First-principles data

Rh2PtNiAl4 in R-3m
functional: HISS
computed band gap: 0.00 eV

TiMo2GaC2 in P63/mmc, on the lattice of TiMo2AlC2
functional: r2SCAN
computed band gap: 0.00 eV

ZrAgZn2 in Fm-3m
functional: HSE06
computed band gap: 0.00 eV

Ti6HfAl in P-6m2, +1% biaxial (0001) strain at constant perpendicular cell length
functional: r2SCAN
computed band gap: 0.00 eV

Na2InAlS4 in I-4
functional: r2SCAN+SOC
computed band gap: 3.26 eV

AlCu in I4_1/amd
functional: SG4
computed band gap: 0.00 eV
experimental value: AlCu (C2/m): band gap = 0 eV (metallic, no gap)

Al2AsSb in P3m1, -0.5% biaxial strain in the (0001) plane
functional: PBEsol
computed band gap: 0.34 eV

GaN, +2.4% strain applied along the [1-100] axis
functional: HSE06
computed band gap: 3.04 eV
experimental value: unstrained GaN (2H, P63mc): band gap = 3.44 eV (direct)

Sn2AsSe in R-3m
functional: HSE06
computed band gap: 0.00 eV

CdMg2O3 in P3m1
functional: ωB97X
computed band gap: 7.36 eV

cubic CaSiO3 perovskite in Pm-3m
functional: DD-RSH-CAM
computed band gap: 7.71 eV

CaOsO4 in I4_1/a
functional: HSE06
computed band gap: 1.91 eV

TiVN in P4/nmm
functional: r2SCAN+rVV10
computed band gap: 0.00 eV

RbLiZnF6 in P312, +1.5% strain applied along the [0001] axis
functional: r2SCAN
computed band gap: 0.00 eV

Ga4Al3As7 in R3m
functional: HISS
computed band gap: 2.14 eV

GaAl2As3 in I-4m2, -1.2% biaxial strain in the (110) plane
functional: HSE12
computed band gap: 2.18 eV

Ti2Ir2Rh3Pt in Fmmm
functional: HSEsol
computed band gap: 0.00 eV

Cu2Bi2O2SSe in P4mm, +2.4% uniaxial strain along [001]
functional: r2SCAN+D3(BJ)
computed band gap: 0.81 eV
experimental value: unstrained BiCuOS0.5Se0.5 (alloy, P4/nmm): band gap = 0.89 eV (infrared diffuse reflectance)

CdHg4SSe4 in Imm2
functional: r2SCAN0
computed band gap: 0.80 eV

CrMn2Ni in P4/mmm, +1.5% strain applied along the [100] axis
functional: PBEsol+DMFT
computed band gap: 0.00 eV

BeTe in F-43m, +2.4% biaxial strain in the (110) plane, other dimensions held
functional: r2SCAN+D3(BJ)
computed band gap: 2.30 eV
experimental value: unstrained BeTe (F-43m): band gap = 2.8 eV (indirect)

ordered Mg0.5Cd0.5SiP2 in I-4
functional: r2SCAN+rVV10
computed band gap: 1.66 eV

MnCo in Pmma, +1% biaxial strain in the (001) plane
functional: r2SCAN
computed band gap: 0.00 eV

Zn3Zr2TiN6 in C2/m
functional: HSE06
computed band gap: 1.98 eV

Tl3In2Cl2Br3 in Cm
functional: HSE06
computed band gap: 2.39 eV

ordered In0.75Ga0.25P in Amm2, at the lattice parameters of In3GaAs4
functional: HSE06
computed band gap: 0.84 eV
experimental value: In0.75Ga0.25P (P63mc): band gap = 1.6 eV (nanostructure, 10 K, photoluminescence assigned to band-to-band emission)

YAuSi in P-62m
functional: HSE06
computed band gap: 0.00 eV

KSnH in Ama2, -3% biaxial (001) strain at constant perpendicular cell length
functional: HSE06
computed band gap: 0.86 eV

ilmenite NiTiO3 in R-3
functional: HSE06
remark: not the ground state
computed band gap: 4.08 eV

HfWO4 in Cmmm
functional: HSE06
computed band gap: 0.00 eV

InAl3P3Sb in Pmm2
functional: GW (G0W0 from r2SCAN)
computed band gap: 1.69 eV

Pb2CdS2Se in P1
functional: HSE12
computed band gap: 1.60 eV